Computed values

compound  symmetry  case  theory  calculated E_g (direct) [eV]  measured
InAlN2  R3m  -  r2SCAN+rVV10  1.233  Al0.5In0.5N (alloy, wurtzite, P63mc): optical gap 2.56 eV (film, sputtered on sapphire, degenerate n-type 10^20-10^21 cm-3, Burstein-Moss shifted)
zinc-blende ZnS  F-43m  -1.6% uniaxial strain along [111]  mBJ  3.756  unstrained ZnS (F-43m): band gap 3.7 eV (295 K, optical transmission)
CaMg2As2  P-3m1, trigonal  -  GW (G₀W₀@PBE)  2.331  -
SiO2  Cc  at 9 GPa  GW (G₀W₀@PBE)  9.215  SiO2 (P42/mnm) at ambient pressure: optical gap 8.75 eV (single crystal, 290 K, optical absorption threshold)